Task: estimate the r²SCAN result for Y4C [P-3m1].
Answer: R(450 nm) 39 %, R(550 nm) 44 %, R(633 nm) 45 % and R(650 nm) 45 %

Q: What does r2SCAN+rVV10 give for C12H8B2Br2O2 [P21/c]?
A: The O quadrupolar coupling constant CQ (absolute value) is 6.25 MHz, the highest NQR transition frequency for O is 1.87 MHz, the principal EFG component Vzz at the Br site is 68.9 ×10²¹ V/m², the EFG asymmetry parameter η at the Br site is 0.07, the Br quadrupolar coupling constant CQ (absolute value) is 514 MHz and the highest NQR transition frequency for Br is 257 MHz.

Q: What does r2SCAN+rVV10 give for KTl₂AuO₂ (potassium thallium gold oxide) [Pnnm]?
A: The occupation n_5d per Au atom is 9.4, the centre of gravity of the occupied Au 5d states with respect to the top of the valence band is -2.82 eV, the occupation n_2p per O atom is 5.0 and the centre of gravity of the occupied O 2p states with respect to the top of the valence band is -2.55 eV.

Task: estimate the r²SCAN result for Mn₂FeS₄ (manganese iron sulfide) [Imma].
Answer: site-resolved magnetic moment (Fe) -3.65 μB

Task: estimate the r2SCAN+rVV10 result for ordered SnSe₁.₅S₀.₅ [Pm].
Answer: bulk modulus B 33 GPa

Task: estimate the r2SCAN + SOC result for Co₂HfGe (cobalt hafnium germanide) [Fm3̄m].
Answer: orbital magnetic moment of cobalt with spins along the a axis 0.046 μB and orbital magnetic moment of hafnium with spins along the a axis -0.009 μB

Task: estimate the r²SCAN result for intermetallic Mg₈Zn₂In [Immm].
Answer: DOS at EF 0.31 per eV per atom

Q: What does r²SCAN give for intermetallic Ta₃Nb₂Au₂ [P1̄]?
A: The R(450 nm) is 54 %, the R(550 nm) is 61 %, the R(633 nm) is 65 % and the R(650 nm) is 65 %.

Q: What does r²SCAN give for intermetallic Sc₂HfZn₃ [P3̄m1]?
A: The computed energy band gap is 0.00 eV.

Q: What does r²SCAN give for Nb3P6TeO24 [R3]?
A: The density is 3.29 g cm⁻³.

Q: What does r²SCAN give for Cu₄Ge (copper germanide) [Imma]?
A: The lightness in the CIE L*a*b* color space is 84, the a* (CIELAB colour) is -1, the b* coordinate in CIELAB colour space is 10 and the chroma (C*ab) is 10.

Task: estimate the r2SCAN+rVV10 result for C₈H₂₂I₆N₂ [P1̄].
Answer: volume per atom 13.4 Å3/atom
Experiment gives it a volume of 13.78 Å³/atom (100 K, diffraction).

Task: estimate the r²SCAN result for Ca₂NF (calcium nitride fluoride) [I4₁/amd].
Answer: energy above hull (E_hull) 0.0 meV atom⁻¹, cohesive energy 4.72 eV per atom and density 3.07 g cm⁻³

Task: estimate the r2SCAN+U+rVV10 result for Cu₂Mg₂(PO₄)₂(OH)₂·5H₂O [C2/c].
Answer: magnetization M 0.00 μB per atom

Q: What does r²SCAN give for intermetallic TbNi₄Au [F4̄3m]?
A: The formation energy per atom is -0.36 eV per atom.

Task: estimate the r2SCAN+rVV10 result for Rb₂Li₂PaSe₄ (rubidium lithium protactinium selenide) [C2/m].
Answer: minimum lithium–selenium bond distance d_min 2.54 Å, minimum protactinium–selenium bond distance d_min 2.86 Å and minimum rubidium–selenium bond distance d_min 3.49 Å

Q: What does r²SCAN give for Sr₂Mn₂CuAs₂O₂ [I4̄m2]?
A: The site-resolved magnetic moment (As) is 0.06 μB and the site-resolved magnetic moment (O) is 0.05 μB.

Task: estimate the r2SCAN+U+rVV10 result for FrMoBr₆ (francium molybdenum bromide) [C2/c].
Answer: mean Mo spin magnetic moment including the spin polarization it induces 1 μB

Q: What does r2SCAN shifted to the HSE06 gap give for Ca₂(CN₂)Cl₂ [C2/m]?
A: The RI (long-wavelength limit) is 1.79, the high-frequency dielectric constant is 3.21, the n(589 nm) is 1.82, the Δn (long-wavelength limit) is 0.271, the refractive-index anisotropy at 589 nm is 0.295 and the Abbe number is 40.

Q: What does r2SCAN+rVV10 give for Li₂GeBr₄ [Fdd2]?
A: The avg. Bader vol. (Li) is 4.0 Å3, the avg. Bader vol. (Ge) is 17.4 Å3 and the avg. Bader vol. (Br) is 37.2 Å3.

Task: estimate the HSE result for C₄H₅CdN₂O₄P [P2₁/c].
Answer: computed energy band gap 4.00 eV

Q: What does r2SCAN+rVV10 shifted to the HSE06 gap give for C₁₂H₈CdN₁₀S₂ [Aea2]?
A: The refractive index for 589 nm light polarised parallel to the a-axis is 1.96, the refractive index along the b axis at 589 nm is 1.95 and the refractive index along the c axis at 589 nm is 1.71.

Task: estimate the r²SCAN result for Sc2GeS [R-3m].
Answer: Im ε_inter at ħω = 0.5 eV 19, Im ε_inter at ħω = 0.75 eV 14, Im ε_inter at ħω = 1 eV 15, Im ε_inter at ħω = 1.25 eV 16, Im ε_inter at ħω = 1.5 eV 16 and Im ε_inter at ħω = 2 eV 14

Q: What does r²SCAN give for intermetallic TaMnRhPt [Pmmm]?
A: The elastic constant C11 is 306 GPa, the elastic constant C12 is 183 GPa, the elastic constant C13 is 169 GPa, the elastic constant C22 is 389 GPa, the elastic constant C23 is 172 GPa and the elastic constant C33 is 314 GPa.

Task: estimate the r²SCAN result for ScCoRuP₂ (scandium cobalt ruthenium phosphide) [I4̄m2].
Answer: principal EFG component Vzz at the P site 3.35 ×10²¹ V/m² and EFG asymmetry parameter η at the P site 0.47

Task: estimate the r2SCAN+rVV10 result for In₂GeTe [I4̄2d].
Answer: average Bader charge of In 0.60 e, average Bader charge of Ge -0.52 e and average Bader charge of Te -0.68 e

Task: estimate the r²SCAN result for intermetallic BaIn₆Sn₂ [P4/mmm].
Answer: Sn–Sn nearest-neighbor distance 2.97 Å, minimum indium–tin bond distance d_min 3.09 Å, In–In nearest-neighbor distance 3.37 Å and minimum barium–tin bond distance d_min 3.69 Å

Task: estimate the r2SCAN+U result for Y₂FeO₅ (yttrium iron oxide) [Pnma].
Answer: Y 4d contribution to N(EF) in states per eV per Y atom 0.006, Fe 3d contribution to N(EF) in states per eV per Fe atom 0.086 and O 2p contribution to N(EF) in states per eV per O atom 0.076

Task: estimate the r²SCAN result for Sr2Ca5Al2 [Cmce].
Answer: principal EFG component Vzz at the Sr site -1.04 ×10²¹ V/m², EFG asymmetry parameter η at the Sr site 0.37, Sr quadrupolar coupling constant CQ (absolute value) 7.64 MHz, highest NQR transition frequency for Sr 1.26 MHz, principal EFG component Vzz at the Al site -1.86 ×10²¹ V/m² and EFG asymmetry parameter η at the Al site 0.76

Q: What does r²SCAN give for intermetallic V₅Mo₄Au [P4/mmm]?
A: The magnetic polarization J is 0.16 T and the spin polarization ratio at the Fermi level is 21 %.

Task: estimate the r²SCAN result for RbZnBP₂O₈ [P1̄].
Answer: elastic constant C45 -2.0 GPa, elastic constant C46 3.2 GPa and elastic constant C56 -16.2 GPa

Task: estimate the r²SCAN result for Hf₂NiSi₂ (hafnium nickel silicide) [C2/m].
Answer: Im ε_inter at ħω = 0.5 eV 49, Im ε_inter at ħω = 0.75 eV 30, Im ε_inter at ħω = 1 eV 27, Im ε_inter at ħω = 1.25 eV 22, Im ε_inter at ħω = 1.5 eV 20 and Im ε_inter at ħω = 2 eV 21